When monoclinic Li5O5Sb (C2/m) is calculated with GGA-PBEsol, the volumetric mass density is 3.666 g/cm3, the average nearest-neighbour interatomic distance is 1.965 Å, the lattice constant a is 9.672 Å, the cell length b is 4.035 Å, the lattice constant c is 5.804 Å and the β angle of the conventional unit cell is 109.0 deg. Measurements on Li5O5Sb (C2/m) find a = 9.724, b = 3.984, c = 5.792 Å (powder neutron diffraction, on the paper's own axes). When trigonal BInSb2 (P3m1) is calculated with GGA-PBEsol, the volumetric mass density is 6.119 g/cm3, the average nearest-neighbour interatomic distance is 2.419 Å, the lattice constant a is 4.030 Å, the lattice constant c is 7.121 Å and the mean bond length between the B site and its 4 nearest neighbours is 2.382 Å.